{"compound": "rhombohedral perovskite lanthanum gallium oxide", "system": "uniaxial [11̄00] strain of +3.6%", "method": "DFT-HSE06", "computed energy gap [eV]": 5.2, "expt.": "unstrained LaGaO3 (orthorhombic perovskite, Pnma): band gap 4.4 eV"}
{"compound": "Nb2Mo2CN2", "space_group": "Imm2", "method": "DFT-PBEsol", "computed energy gap [eV]": 0.0}
{"compound": "rock-salt lead monoselenide", "system": "-1.2% equibiaxial strain in (110)", "method": "HSE12", "computed energy gap [eV]": 0.8, "expt.": "unstrained PbSe (Fm-3m): band gap 0.27 eV (powder, diffuse reflectance)"}
{"compound": "InPt₆Ti", "space_group": "P4/mmm", "method": "r2SCAN-L", "computed energy gap [eV]": 0.0}
{"compound": "BiO₇Y₃", "space_group": "Cmcm", "method": "DD-r2SCANH", "computed energy gap [eV]": 3.7}
{"compound": "Al₃Cu₃MoNb", "space_group": "P4mm", "method": "DFT-HSE06", "computed energy gap [eV]": 0.0}
{"compound": "Al₂N₄ScY", "space_group": "P2/m", "system": "+3.6% equibiaxial strain in (001)", "method": "DFT-PBEsol", "computed energy gap [eV]": 0.6}
{"compound": "1T-stannic selenide", "system": "+1.12% shear, axes [112̄0] and [0001]", "method": "optB88-vdW", "computed energy gap [eV]": 0.3, "expt.": "unstrained SnSe2 (P-3m1): band gap 1.02 eV"}
{"compound": "GeRhZr₂", "space_group": "P2₁/m", "method": "HSEsol", "computed energy gap [eV]": 0.0}
{"compound": "AlCuNiZr", "space_group": "F4̄3m", "method": "HLE17", "computed energy gap [eV]": 0.0}
{"compound": "lithium tetraselenophosphate", "space_group": "Pmn2₁", "method": "M06", "computed energy gap [eV]": 3.7}
{"compound": "MoRu₂Si₃Zr₃", "space_group": "Amm2", "method": "DFT-HSE06", "computed energy gap [eV]": 0.0}